Computed values

According to SevenNet-l3i5+D3(BJ) (machine-learned potential), GaAl6N7 (R3m, #160) has an average volume per atom of 10.6 Å³/atom.
At the r2SCAN level, NiCu3 (Cmmm, #65) shows an average volume per atom of 11.2 Å³/atom.
According to PBEsol, Ni2InSb (Fm-3m, #225) (at 4 GPa) has an average volume per atom of 15.2 Å³/atom.
According to PBEsol, AlB4P5 (Cm, #8) has an average volume per atom of 13.1 Å³/atom.
According to PET-MAD-S 1.6 (machine-learned potential), GaAlP2 (P3m1, #156) (-1.6% uniaxial strain along [0001]) has an average volume per atom of 20.2 Å³/atom.
At the PBE level, Sn3C5 (P-43m, #215) shows an average volume per atom of 13.4 Å³/atom.
According to SevenNet-0 (machine-learned potential), Pb2InNbO6 (Amm2) (-1% biaxial strain in the (100) plane) has an average volume per atom of 15.1 Å³/atom.
Experimentally, unstrained Ba2YInSe5 (Cmc21) has a volume of 29.37 Å³/atom (153 K, diffraction). According to r2SCAN, Ba2YInSe5 (Cmc21, #36) (+3% biaxial strain in the (001) plane) has an average volume per atom of 31.3 Å³/atom.
According to PBEsol, BaSrW2O8 (I-4) has an average volume per atom of 15.5 Å³/atom.
According to PBEsol, zirconium titanate (C2/m, #12) (+0.8% uniaxial strain along [010]) has an average volume per atom of 13.3 Å³/atom.
According to PBE+D3(BJ), SbTaCl8 (Cmmm, #65) (at 1 GPa) has an average volume per atom of 25.6 Å³/atom.
According to PBE, Ti2Pt2SiGe (P-4m2, #115) (-2.4% uniaxial strain along [100]) has an average volume per atom of 17.4 Å³/atom.
At the PBEsol level, AgCu2Sn (Pmm2, #25) shows an average volume per atom of 15.4 Å³/atom.
At the PBE level, SnGe7Si4 (Cm, #8) (-1.5% biaxial strain in the (010) plane) shows an average volume per atom of 23.0 Å³/atom.
At the PBE+D3(BJ) level, AuSbAsCl (P3m1, #156) (at 2 GPa) shows an average volume per atom of 21.9 Å³/atom.
According to MACE-MPA-0+D3(BJ) (machine-learned potential), Cd2HgZn3S6 (P3m1, #156) has an average volume per atom of 22.4 Å³/atom.
At the PBEsol level, YGa2N3 (C2/c) shows an average volume per atom of 11.3 Å³/atom.
At the MACE-MPA-0 (machine-learned potential) level, Sn2GeSi5 (Cm, #8) shows an average volume per atom of 24.1 Å³/atom.
According to rev-vdW-DF2, Ge4S2SeTe (Pm, #6) has an average volume per atom of 23.5 Å³/atom.
At the rigid-ion Morse (force field) level, BST50 (Fm-3m, #225) (-0.5% uniaxial strain along [110]) shows an average volume per atom of 12.4 Å³/atom.
Experiment gives unstrained Bi (R-3m) a volume of 35.07 Å³/atom (78 K, diffraction). At the PBEsol level, rhombohedral Bi (R-3m) (+0.75% biaxial strain in the (0001) plane) shows an average volume per atom of 34.6 Å³/atom.
At the PBE+D3(BJ) level, LiAgTe (F-43m, #216) shows an average volume per atom of 23.0 Å³/atom.
According to PBEsol, Ga6AsN5 (P31m, #157) (+1.2% biaxial strain in the (0001) plane) has an average volume per atom of 13.1 Å³/atom.
At the PBE level, Sc2GaAl3N6 (Cm, #8) (-1% biaxial strain in the (100) plane) shows an average volume per atom of 9.7 Å³/atom.